{"compound": "Sn3S4Se2", "space_group": "P-3m1", "method": "rVV10", "remark": "without LO-TO splitting", "top zone-centre optical mode [cm^-1]": 315}
{"compound": "Ga3AlP3As", "space_group": "Cm", "system": "+3% biaxial strain in the (001) plane", "method": "PBE+D3(BJ)", "average electron effective mass [m₀]": 0.09}
{"compound": "niobium phosphide (NbP)", "space_group": "I4_1md", "system": "-4.5% biaxial strain in the (100) plane", "method": "DFT-PBE", "remark": "without LO-TO splitting", "top zone-centre optical mode [cm^-1]": 410, "experimental value": "unstrained NbP (I41md): highest zone-centre phonon 391 cm⁻¹ (single crystal, Raman at room temperature)"}
{"compound": "PdPtSbI", "space_group": "P3m1", "method": "SevenNet-0 (machine-learned potential)", "ΔEf [eV/atom]": -0.26}